r²SCAN+rVV10 predicts that C26H32N2O8 [P-1, triclinic] has a G of 6.9 GPa, a modulus of elasticity in tension of 17.6 GPa, a Poisson's coefficient ν of 0.27, a theoretical density of 1.45 g/cm^3, a K of 12.3 GPa and an A_U of 1.8.
DFT-r2SCAN gives RhIr4Ga5 [P4/mmm, tetragonal] a G of 72.9 GPa, a modulus of elasticity in tension of 199 GPa, a Poisson's coefficient ν of 0.36, a theoretical density of 14.7 g/cm^3, a K of 240 GPa and an A_U of 0.02.
DFT-r2SCAN predicts that Mg2Pt2Zn3 [C2/m] has a G of 30.1 GPa, a modulus of elasticity in tension of 81.5 GPa, a Poisson's coefficient ν of 0.36, a theoretical density of 9.14 g/cm^3, a K of 88.8 GPa and an A_U of 1.2.
DFT-r2SCAN predicts that NaBa3NbO6 [R-3c, rhombohedral] has a G of 43.2 GPa, a modulus of elasticity in tension of 112 GPa, a Poisson's coefficient ν of 0.30, a theoretical density of 5.68 g/cm^3, a K of 92.1 GPa and an A_U of 0.16.
r²SCAN+rVV10 predicts that C2H4N3O4PZn [Pca21, orthorhombic] has a G of 12.5 GPa, a modulus of elasticity in tension of 33.6 GPa, a Poisson's coefficient ν of 0.34, a theoretical density of 2.45 g/cm^3, a K of 33.2 GPa and an A_U of 1.9.
DFT-r2SCAN predicts that Mn2RuN [R3m] has a G of 109 GPa, a modulus of elasticity in tension of 269 GPa, a Poisson's coefficient ν of 0.23, a theoretical density of 8.34 g/cm^3, a K of 168 GPa and an A_U of 0.08.
DFT-r2SCAN gives Sc4AsSeS2 [P2/m] a G of 59.3 GPa, a modulus of elasticity in tension of 147 GPa, a Poisson's coefficient ν of 0.24, a theoretical density of 4.34 g/cm^3, a K of 96.0 GPa and an A_U of 0.80.
DFT-r2SCAN gives RhIr7 [Fm-3m, cubic] a G of 229 GPa, a modulus of elasticity in tension of 569 GPa, a Poisson's coefficient ν of 0.24, a theoretical density of 21.3 g/cm^3, a K of 367 GPa and an A_U of 0.19.
r²SCAN+rVV10 predicts that PuSb [Fm-3m] has a G of 31.0 GPa, a modulus of elasticity in tension of 78.6 GPa, a Poisson's coefficient ν of 0.27, a theoretical density of 9.61 g/cm^3, a K of 56.0 GPa and an A_U of 3.0. As measured, PuSb (Fm-3m) has a density of 9.86 g/cm³ (fcc) and a bulk modulus of 68 GPa.
DFT-r2SCAN gives Tb3Ir2Ge3 [Cmcm, orthorhombic] a G of 55.9 GPa, a modulus of elasticity in tension of 144 GPa, a Poisson's coefficient ν of 0.29, a theoretical density of 11.1 g/cm^3, a K of 115 GPa and an A_U of 0.04.
r²SCAN+rVV10 predicts that CdBiSb [P1, triclinic] has a G of 10.6 GPa, a modulus of elasticity in tension of 29.3 GPa, a Poisson's coefficient ν of 0.39, a theoretical density of 8.49 g/cm^3, a K of 41.0 GPa and an A_U of 7.1.
DFT-r2SCAN gives Ti4RhN2 [Cmcm, orthorhombic] a G of 125 GPa, a modulus of elasticity in tension of 316 GPa, a Poisson's coefficient ν of 0.26, a theoretical density of 6.23 g/cm^3, a K of 222 GPa and an A_U of 0.12.
DFT-r2SCAN predicts that AuSn5P4 [I4/mmm] has a G of 37.5 GPa, a modulus of elasticity in tension of 97.0 GPa, a Poisson's coefficient ν of 0.29, a theoretical density of 6.98 g/cm^3, a K of 78.7 GPa and an A_U of 1.1.
DFT-r2SCAN predicts that VNi5Zn4 [P4/mmm, tetragonal] has a G of 74.8 GPa, a modulus of elasticity in tension of 197 GPa, a Poisson's coefficient ν of 0.32, a theoretical density of 8.69 g/cm^3, a K of 180 GPa and an A_U of 1.6.
r²SCAN+rVV10 gives Ca6RhBi2 [P-62m, hexagonal] a G of 23.4 GPa, a modulus of elasticity in tension of 58.5 GPa, a Poisson's coefficient ν of 0.25, a theoretical density of 4.68 g/cm^3, a K of 39.3 GPa and an A_U of 0.03.
DFT-r2SCAN gives Ba2Ni2Ga3 [C2/m] a G of 27.1 GPa, a modulus of elasticity in tension of 70.9 GPa, a Poisson's coefficient ν of 0.31, a theoretical density of 6.56 g/cm^3, a K of 59.9 GPa and an A_U of 1.7.
r²SCAN+rVV10 predicts that lead sesquioxide [Cmcm, orthorhombic] has a G of 37.2 GPa, a modulus of elasticity in tension of 97.4 GPa, a Poisson's coefficient ν of 0.31, a theoretical density of 10.2 g/cm^3, a K of 81.9 GPa and an A_U of 1.9. Experimentally, Pb2O3 (P21/c) has a density of 10.05 g/cm³ (298 K).
DFT-r2SCAN gives YOsB4 [Pbam, orthorhombic] a G of 194 GPa, a modulus of elasticity in tension of 460 GPa, a Poisson's coefficient ν of 0.19, a theoretical density of 8.74 g/cm^3, a K of 244 GPa and an A_U of 0.05.
DFT-r2SCAN predicts that Pd5In [P-62m, hexagonal] has a G of 47.0 GPa, a modulus of elasticity in tension of 129 GPa, a Poisson's coefficient ν of 0.37, a theoretical density of 11.5 g/cm^3, a K of 169 GPa and an A_U of 0.29.
DFT-r2SCAN predicts that LaPd2Al9 [I41/amd] has a G of 43.3 GPa, a modulus of elasticity in tension of 114 GPa, a Poisson's coefficient ν of 0.31, a theoretical density of 4.79 g/cm^3, a K of 101 GPa and an A_U of 0.49.
r²SCAN+U predicts that SrFeIrO6 [P312, trigonal] has a G of 41.6 GPa, a modulus of elasticity in tension of 110 GPa, a Poisson's coefficient ν of 0.32, a theoretical density of 5.85 g/cm^3, a K of 94.0 GPa and an A_U of 1.0.
DFT-r2SCAN gives SrFe6Ge6 [P6/mmm, hexagonal] a G of 74.6 GPa, a modulus of elasticity in tension of 183 GPa, a Poisson's coefficient ν of 0.23, a theoretical density of 7.44 g/cm^3, a K of 112 GPa and an A_U of 0.31.
r²SCAN+rVV10 gives Ba2MnScSe5 [Cmc21, orthorhombic] a G of 18.8 GPa, a modulus of elasticity in tension of 49.2 GPa, a Poisson's coefficient ν of 0.31, a theoretical density of 5.11 g/cm^3, a K of 41.4 GPa and an A_U of 1.1.
DFT-r2SCAN gives La6UO12 [R-3, rhombohedral] a G of 53.1 GPa, a modulus of elasticity in tension of 140 GPa, a Poisson's coefficient ν of 0.32, a theoretical density of 6.62 g/cm^3, a K of 127 GPa and an A_U of 0.10.
DFT-r2SCAN gives Pd5AlSi [P4/mmm, tetragonal] a G of 67.4 GPa, a modulus of elasticity in tension of 180 GPa, a Poisson's coefficient ν of 0.33, a theoretical density of 9.40 g/cm^3, a K of 181 GPa and an A_U of 0.42.
r²SCAN+rVV10 predicts that BaGa4Te7 [Pmn21, orthorhombic] has a G of 12.2 GPa, a modulus of elasticity in tension of 31.3 GPa, a Poisson's coefficient ν of 0.28, a theoretical density of 5.53 g/cm^3, a K of 23.8 GPa and an A_U of 0.92.
DFT-r2SCAN predicts that BaCaGa4O8 [P-31m, trigonal] has a G of 49.0 GPa, a modulus of elasticity in tension of 128 GPa, a Poisson's coefficient ν of 0.31, a theoretical density of 5.07 g/cm^3, a K of 108 GPa and an A_U of 0.18.
DFT-r2SCAN predicts that HfZnGaAl [Pmmm, orthorhombic] has a G of 81.4 GPa, a modulus of elasticity in tension of 198 GPa, a Poisson's coefficient ν of 0.22, a theoretical density of 8.73 g/cm^3, a K of 118 GPa and an A_U of 0.01.
DFT-r2SCAN gives YPd6In [P4/mmm, tetragonal] a G of 46.1 GPa, a modulus of elasticity in tension of 125 GPa, a Poisson's coefficient ν of 0.36, a theoretical density of 10.5 g/cm^3, a K of 147 GPa and an A_U of 1.6.
DFT-r2SCAN gives Mg4Ag2In3 [P-1] a G of 15.8 GPa, a modulus of elasticity in tension of 43.2 GPa, a Poisson's coefficient ν of 0.37, a theoretical density of 5.82 g/cm^3, a K of 55.3 GPa and an A_U of 0.33.
DFT-r2SCAN gives Ti4InGeN2 [P-6m2, hexagonal] a G of 92.1 GPa, a modulus of elasticity in tension of 233 GPa, a Poisson's coefficient ν of 0.26, a theoretical density of 6.24 g/cm^3, a K of 163 GPa and an A_U of 0.25.
DFT-r2SCAN predicts that Li2Nb4O11 [C2/c, monoclinic] has a G of 52.4 GPa, a modulus of elasticity in tension of 141 GPa, a Poisson's coefficient ν of 0.34, a theoretical density of 4.54 g/cm^3, a K of 144 GPa and an A_U of 3.1.